DFT results

Within DFT-LDA, Ba2PbP2 (space group Cmc21) is found to have a volume of 30.3 Å³/atom. Within WC, Zr<sub>2</sub>MoN<sub>3</sub> (space group #164) is found to have a volume of 11.3 Å³/atom. CeFeCoGe<sub>2</sub> (space group #119) (+1% biaxial strain in the (001) plane) was studied in GGA-PBEsol, where its volume equals 16.0 Å³/atom. Within PW91, ScInO<sub>3</sub> (space group #161) is found to have a volume of 12.7 Å³/atom. Cd<sub>3</sub>S<sub>2</sub>Se (space group #156) was studied in PET-OMat-S (machine-learned potential), where its volume equals 27.4 Å³/atom. RbErFeSe<sub>3</sub> (space group #63) was studied in GGA-PBE, where its volume equals 28.7 Å³/atom. GeSi3 (space group Pmm2) (at 4 GPa) was studied in Tersoff (force field), where its volume equals 19.8 Å³/atom. Sn<sub>6</sub>S<sub>5</sub>Se (space group #38) was studied in rev-vdW-DF2, where its volume equals 24.6 Å³/atom. In experiments on unstrained MgO (Fm-3m), the volume is 9.33 Å³/atom (298 K, diffraction). Within DFT-LDA, B4 MgO (+1.6% uniaxial strain along [11-20]) is found to have a volume of 11.7 Å³/atom. Within PBE+D3(BJ), In<sub>6</sub>TeSe<sub>2</sub>S<sub>3</sub> (space group #8) (-2.4% uniaxial strain along [100]) is found to have a volume of 28.5 Å³/atom. Janus SnSSe (space group P3m1) was studied in PBE+D3, where its volume equals 24.6 Å³/atom. Within r²SCAN, Mg<sub>2</sub>CdZn<sub>3</sub>O<sub>6</sub> (space group #8) is found to have a volume of 12.5 Å³/atom. ordered Ga<sub>0.75</sub>Al<sub>0.25</sub>As (space group #156) was studied in rev-vdW-DF2, where its volume equals 23.8 Å³/atom. As measured, CsHSO4 (P21/c) has a volume of 16.35 Å³/atom (diffraction). caesium hydrogen sulfate (CsHSO4) (space group P2_1/c, monoclinic) was studied in GGA-PBE, where its volume equals 17.6 Å³/atom. ordered Sn<sub>0.5</sub>Ge<sub>0.5</sub> (space group #156) was studied in GGA-PBE, where its volume equals 30.1 Å³/atom. SnRuBa2O6 (space group P4/mmm) was studied in GGA-PBE (remark: doubtful), where its volume equals 14.0 Å³/atom. When unstrained Sb2WO6 (P-1) is measured, the volume is 14.04 Å³/atom (295 K, diffraction). Sb2WO6 (space group Aea2) (-3% biaxial strain in the (001) plane) was studied in MACE-MPA-0+D3(BJ) (machine-learned potential) (remark: doubtful: it relaxed to a cell whose proportions differ from the given one's by over 8%), where its volume equals 13.6 Å³/atom. W<sub>3</sub>Al (space group #71) (+3.6% uniaxial strain along [001]) was studied in EAM (force field), where its volume equals 16.8 Å³/atom. Within PET-OMat-S (machine-learned potential), μ-Nb<sub>7</sub>Co<sub>6</sub> (+0.75% biaxial strain in the (0001) plane) is found to have a volume of 14.6 Å³/atom. Within GGA-PBEsol, Zr2V3W4Mo (space group Cmm2) is found to have a volume of 15.7 Å³/atom. YBiTe<sub>3</sub> (space group #160) (+1.6% biaxial strain in the (0001) plane) was studied in DFT-LDA, where its volume equals 32.5 Å³/atom. CuPt-ordered InP<sub>0.5</sub>As<sub>0.5</sub> was studied in PBEsol+D3(BJ), where its volume equals 26.0 Å³/atom. SrAg<sub>2</sub>Al<sub>2</sub> (space group #139) was studied in PET-OMAD-S (machine-learned potential), where its volume equals 21.6 Å³/atom. ordered W<sub>0.5</sub>Mo<sub>0.5</sub>S<sub>2</sub> (space group #187) (at 1 GPa) was studied in PET-OMAD-S+D3(BJ) (machine-learned potential), where its volume equals 16.2 Å³/atom.